Simulation summary

| formula | space group | case | method | remark | result | observed |
|---|---|---|---|---|---|---|
| Ba2CuWO6 | I4/mmm | at 300 K | r²SCAN | - | third-order anharmonic force in classically sampled thermal configurations as a percent of the harmonic force 17; percent of heat-carrying phonon scattering due to four-phonon processes 9; percentage of lattice thermal conductivity from wave-like tunnelling 6 | - |
| trigonal Gd2CF2 | P-3m1, trigonal | - | r2SCAN and HSE06 | - | electronic part of the relative permittivity (εel) 5.92; ε_ion 25.4; refractive index 2.43; birefringence magnitude 0.590; sub-bandgap reflectance 0.174; αel 11.5 Å³ per formula unit | - |
| LiB13C2 | Imma | holes | HSE06+SOC | - | peak τ-scaled power factor σS²/τ at room temperature under the constraint abs(S) ≥ 100 μV K⁻¹ 6.0 ×10¹⁰ W/(m K² s) | - |
| tetragonal Y2CoGa8 | P4/mmm, tetragonal | - | r²SCAN | - | highest lattice vibrational frequency 255 cm^-1; average phonon wavenumber 147 cm^-1; Debye temperature from the mean lattice vibrational frequency 281 K; width of the widest forbidden frequency range between phonon bands 0 cm^-1; phonon zero-point energy EZP 27.3 meV atom⁻¹; mass-specific isochoric heat capacity at 298 K 0.329 kJ/(kg K) | Debye temperature 349 K (tetragonal, single crystal, calorimetric, heat capacity) |
| rhombohedral ordered CdTe0.25S0.75 | R3m, rhombohedral | - | r2SCAN+rVV10 | - | per-axis rms displacement of Cd atoms from equilibrium at 0 K 0.048 angstrom; per-axis rms displacement of Te atoms from equilibrium at 0 K 0.044 angstrom; per-axis rms displacement of S atoms from equilibrium at 0 K 0.054 angstrom | - |
| orthorhombic V2O3F | Cmcm, orthorhombic | at 300 K | r2SCAN+U | - | cutoff frequency for 50% of the phonon heat transport in 100 nm grains 132 cm^-1; cutoff frequency for 90% of the phonon heat transport in 100 nm grains 317 cm^-1 | - |
| monoclinic CuGeSiP3 | Cm, monoclinic | - | r²SCAN | - | average linear CTE at 1000 K 7.5 ppm/K; average linear CTE at 1300 K 7.6 ppm/K | - |
| GaCrF6 | R-3 | - | r2SCAN+U | - | per-axis rms displacement of Ga atoms from equilibrium at 0 K 0.036 angstrom; per-axis rms displacement of Cr atoms from equilibrium at 0 K 0.037 angstrom; per-axis rms displacement of F atoms from equilibrium at 0 K 0.060 angstrom | - |
| double perovskite Ba2YBiO6 | Fm-3m, cubic | holes | r2SCAN+SOC | - | peak τ-scaled power factor σS²/τ at room temperature 33 ×10¹⁰ W/(m K² s); peak τ-scaled power factor σS²/τ at 600 K 57 ×10¹⁰ W/(m K² s); peak τ-scaled power factor σS²/τ at 900 K 71 ×10¹⁰ W/(m K² s) | - |
| melilite-type Pr2Be2GeO7 | - | - | HSE | - | electronic part of the relative permittivity (εel) 3.48; refractive index 1.87; birefringence magnitude 0.042; sub-bandgap reflectance 0.091; αel 15.5 Å³ per formula unit | - |
| monoclinic Li2In2SiS6 | Cc, monoclinic | at 300 K | r²SCAN | - | lattice thermal conductivity along the a axis 2.4 W/mK; lattice contribution to the b-axis thermal conductivity 1.6 W/mK; LTC along the c-axis 2.5 W/mK | - |
| triclinic CuAl3Se5 | P1, triclinic | - | r²SCAN | - | static k value 8.4 | - |
| orthorhombic Hg2CdTe2S | Cmc2_1, orthorhombic | - | r2SCAN+rVV10 | - | Hg phonon band center 58 cm^-1; Cd phonon band center 94 cm^-1; Te phonon band center 109 cm^-1; S phonon band center 237 cm^-1 | - |
| Ba3Ge6O9N4 | P3 | - | r²SCAN | - | maximum longitudinal piezoelectric coefficient e33* 0.25 C/m²; maximum d33 over all directions 4.0 pC/N; maximum shear piezoelectric coefficient d 6.7 pC/N; magnitude of the hydrostatic piezoelectric strain constant 0.3 pC/N; max. longitudinal piezo voltage constant g 45.6 mV m/N; largest squared thickness coupling factor 0.5 % | - |
| brannerite-type ZnV2O6 | - | O 1s core level, reference: IrO2, in space group 136 | r²SCAN | - | core-level binding energy referenced to the VBM 528.12 eV; core-level shift (CLS) -1.88 eV; core-level binding energy shift due to initial-state effects -2.84 eV; BE shift due to core-hole screening 0.96 eV | - |
| As2SeS2 | R-3m | electrons | HSE06+SOC | - | Seebeck coefficient α for a doping density of 1e+18/cm³ at room temperature -415 μV/K; Seebeck coefficient α for a doping density of 1e+19/cm³ at room temperature -227 μV/K; Seebeck coefficient α for a doping density of 1e+20/cm³ at room temperature -96 μV/K; Seebeck coefficient α for a doping density of 1e+21/cm³ at room temperature -64 μV/K | - |
| rhombohedral KBiTe2 | R-3m, rhombohedral | at 300 K | r2SCAN+rVV10 | - | lattice thermal conductivity along the a axis 1.8 W/mK; lattice contribution to the b-axis thermal conductivity 1.8 W/mK; LTC along the c-axis 1.4 W/mK | - |
| tetragonal BaHI | P4/nmm, tetragonal | - | r2SCAN+rVV10 | - | per-axis rms displacement of Ba atoms from equilibrium at 298 K 0.112 angstrom; per-axis rms displacement of H atoms from equilibrium at 298 K 0.173 angstrom; per-axis rms displacement of I atoms from equilibrium at 298 K 0.124 angstrom | - |
| Dy2CdTe4 | Fd-3m | - | r2SCAN+rVV10 | - | formation energy -1.32 eV per atom | - |
| zinc-blende GaN | F-43m | - | r²SCAN | - | vibrational contribution to the free energy at 50 K 78 meV atom⁻¹; vibrational contribution to the free energy at 100 K 77 meV atom⁻¹; vibrational contribution to the free energy at 200 K 71 meV atom⁻¹; vibrational contribution to the free energy at 298 K 57 meV atom⁻¹; vibrational contribution to the free energy at 600 K -16 meV atom⁻¹; vibrational contribution to the free energy at 1000 K -168 meV atom⁻¹ | - |
| rhombohedral Sr4SnO6 | R-3c, rhombohedral | at 600 K | r²SCAN | - | cutoff frequency for 50% of the phonon heat transport in 100 nm grains 69 cm^-1; cutoff frequency for 90% of the phonon heat transport in 100 nm grains 248 cm^-1 | - |
| tetragonal MgZn2F6 | P4_2/mnm, tetragonal | electrons | HSE06+SOC | - | Seebeck coefficient α for a doping density of 1e+18/cm³ at room temperature -402 μV/K; Seebeck coefficient α for a doping density of 1e+19/cm³ at room temperature -212 μV/K; Seebeck coefficient α for a doping density of 1e+20/cm³ at room temperature -68 μV/K | - |
| monoclinic Cd5ZnO6 | C2/m, monoclinic | - | r²SCAN | - | nearest-neighbour Zn–O distance 2.15 angstrom; nearest-neighbour Cd–O distance 2.30 angstrom | - |
| orthorhombic Rb2Ni3S4 | Fmmm, orthorhombic | at 600 K | r²SCAN | - | cutoff frequency for 50% of the phonon heat transport in 100 nm grains 65 cm^-1; cutoff frequency for 90% of the phonon heat transport in 100 nm grains 177 cm^-1 | - |
| IrSbSe4 | C2/m | - | r2SCAN+SOC | The undoped crystal's own electrons and holes change the coefficient by 10 μV/K or more up to 10¹⁸ per cm³ at 600 K and up to 10¹⁹ at 900 K, and the second set's often at heavier doping and lower temperature too. Those values hang on the gap, and on giving electrons and holes the same relaxation time. r2SCAN usually makes a gap too narrow. HSE06 gives these bands a gap of 0.95 eV | undoped electrical conductivity over relaxation time along the best-conducting direction at room temperature 2.8e-05 ×10¹⁸ per Ω m s; undoped electrical conductivity over relaxation time along the best-conducting direction at 600 K 0.037 ×10¹⁸ per Ω m s; undoped electrical conductivity over relaxation time along the best-conducting direction at 900 K 0.46 ×10¹⁸ per Ω m s; undoped σ/τ along the second-best conducting axis at room temperature 1.1e-05 ×10¹⁸ per Ω m s; undoped σ/τ along the second-best conducting axis at 600 K 0.017 ×10¹⁸ per Ω m s; undoped σ/τ along the second-best conducting axis at 900 K 0.32 ×10¹⁸ per Ω m s | - |
| Cs2SiS3 | C2/m | - | r2SCAN+rVV10 | - | nearest-neighbour Si–S distance 2.07 angstrom; nearest-neighbour Cs–S distance 3.44 angstrom | - |
| tetragonal Ag2MgTiS4 | I-4, tetragonal | at 300 K | r²SCAN | - | 50% quantile of the κL-weighted phonon frequency distribution 24 cm^-1; 90% quantile of the κL-weighted phonon frequency distribution 117 cm^-1 | - |
| Bi2Ge3Se6 | R3m | - | r2SCAN+rVV10 | - | nearest-neighbour Ge–Se distance 2.61 angstrom; nearest-neighbour Bi–Se distance 2.84 angstrom | - |
| triclinic CaZrGeO5 | P-1, triclinic | at 600 K | r²SCAN | - | lattice thermal conductivity along the a axis 1.7 W/mK; lattice contribution to the b-axis thermal conductivity 1.9 W/mK; LTC along the c-axis 1.9 W/mK | - |
| orthorhombic RuB | Immm, orthorhombic | - | r²SCAN | - | per-axis rms displacement of Ru atoms from equilibrium at 298 K 0.048 angstrom; per-axis rms displacement of B atoms from equilibrium at 298 K 0.066 angstrom | - |
| tetragonal Ag6TaVS8 | P-4m2, tetragonal | - | HSE06+SOC | - | intrinsic thermopower at 900 K with a scattering rate proportional to the density of states 1039 μV/K | - |
| Ag2In2TeS3 | C2 | S 2p3/2 core level | HSE | - | core-level binding energy referenced to the VBM 160.77 eV | - |